| Crystal | Space group | System | Method | Remark | Result | measured |
|---|---|---|---|---|---|---|
| MgNiF4 | Cmmm | - | GGA-PBE | doubtful: it includes the strain energy of another functional's geometry | formation energy per atom -2.58 eV per atom | - |
| beta-LiVAsO5 | - | +1.5% uniaxial strain along [100] | GGA-PBE | - | net magnetic moment μ 0.12 μ_B/atom | - |
| Cl2 Cu1 I2 Sb1 | P3m1, no. 156 | at 1 GPa | PBE+D3(BJ) | - | electronic density of states near the Fermi level (within about 0.2 eV) 0.630 states/eV per atom | - |
| Cr1 N2 Ta1 | P-6m2, no. 187 | at 6 GPa | AM05 | - | electronic density of states near the Fermi level (within about 0.2 eV) 0.652 states/eV per atom; ⟨vF⟩ 2.193 10⁵ m/s; spin polarisation near the Fermi level 51.60 %; maximum local spin moment 0.676 μ_B | - |
| C1 Pt1 Si1 Sn1 | P3m1, no. 156 | at 12 GPa | rev-vdW-DF2 | - | calculated bandgap 0.00 eV | - |
| Ge1 Si4 Sn3 | R3m, no. 160 | - | GGA-PBE | doubtful: it includes the strain energy of another functional's geometry | formation energy per atom 0.19 eV per atom | - |
| WMoSe4 | P-6m2 | -1.5% biaxial strain in the (0001) plane | PET-MAD-S 1.6+D3(BJ) (machine-learned potential) | - | energy relative to the unstrained structure 6.152 meV atom⁻¹; half-trace of the in-plane stress tensor (compression negative) -3.233 GPa | - |
| Re3C | Cmcm | on the lattice of Re3B | r²SCAN | - | average nearest-neighbor distance 2.186 Å; average of the 6 shortest interatomic distances from the C site 2.187 Å | - |
| cadmium chloride (CdCl2) | R-3m, no. 166 | - | vdW-DF-C09 | - | VRH shear modulus G 12.03 GPa; modulus of elasticity (Hill average) 31.32 GPa; C11 57.40 GPa; C12 22.57 GPa; C13 16.09 GPa | - |
| C2 Co1 Ta1 | Pnma, no. 62 | - | GGA-PBE | - | volume per atom 10.0 A^3/atom | - |
| Al2 In1 O6 Sc1 | I-42m, no. 121 | on the lattice of YScAl2O6 | HSE | - | calculated Eg^dir 3.045 eV | - |
| 2H-WSe2 | P63/mmc | -1% uniaxial strain along [1-100] | optB88-vdW | doubtful | effective mass of electrons 0.46 m_0 | - |
| Bi2Te2Se | - | sheet | GGA-PBE | - | VBM depth below vacuum 5.45 eV | - |
| Al2 La1 Lu1 O6 | I-42m, no. 121 | +2% uniaxial strain along [110], other dimensions held | GGA-PBE | - | effective mass of electrons 0.77 m_0 | - |
| In2AlN2Sb | Imm2 | - | PET-OMat-S (machine-learned potential) | - | lowest zone-center optical phonon frequency (negative if imaginary) 51.83 cm⁻¹ | - |
| Si1 Sn1 | F-43m, no. 216 | - | PET-MAD-S 1.6 (machine-learned potential) | - | formation energy per atom 0.16 eV per atom | - |
| La1 O6 Rb1 Sn2 | P4/mmm, no. 123 | on the lattice of RbLaTi2O6 | GGA-PBE | - | average nearest-neighbor distance 2.128 Å; average of the 6 shortest interatomic distances from the Sn site 1.995 Å | - |
| tetragonal SRO | I4/mcm, no. 140 | +3% uniaxial strain along [001] | GGA-PBE | - | volume per atom 12.6 A^3/atom | unstrained SrRuO3 (Pnma): volume 12.08 Å³/atom (diffraction) |
| sodium bismuth titanate (NaBiTi2O6) | R3, no. 146 | - | r²SCAN | - | calculated bandgap 3.09 eV | Bi0.5Na0.5TiO3 (rhombohedral perovskite, R3c): band gap 3.3 eV |
| CuAu-type copper indium sulfide | - | +2% uniaxial strain along [100], other dimensions held | HSE03 | - | calculated Eg^dir 0.850 eV | unstrained CuInS2 (chalcopyrite, I-42d): band gap 1.5 eV (298 K) |
| Mo1 Pt1 S4 | P-6m2, no. 187 | - | rVV10 | - | lowest zone-center optical phonon frequency (negative if imaginary) 22.67 cm⁻¹ | - |
| Cr1 N2 Ti1 | P4/mmm, no. 123 | +2.4% biaxial strain in the (110) plane | LDA | - | electronic density of states near the Fermi level (within about 0.2 eV) 0.504 states/eV per atom; ⟨vF⟩ 4.252 10⁵ m/s; spin polarisation near the Fermi level 20.96 %; maximum local spin moment 2.139 μ_B; energy relative to the unstrained structure 20.85 meV atom⁻¹; half-trace of the in-plane stress tensor (compression negative) 15.07 GPa | - |
| Ge1 O8 Ti3 | Cm, no. 8 | +1.5% biaxial strain in the (100) plane | GGA-PBEsol | - | effective mass of electrons 0.83 m_0 | - |
| Al1 In1 O3 | R32, no. 155 | - | GGA-PBE | - | D_calc 5.778 g/cc; average nearest-neighbor distance 1.991 Å; cell parameter a 5.240 Å; unit-cell edge length c 13.76 Å; average of the 6 shortest interatomic distances from the In site 2.205 Å | - |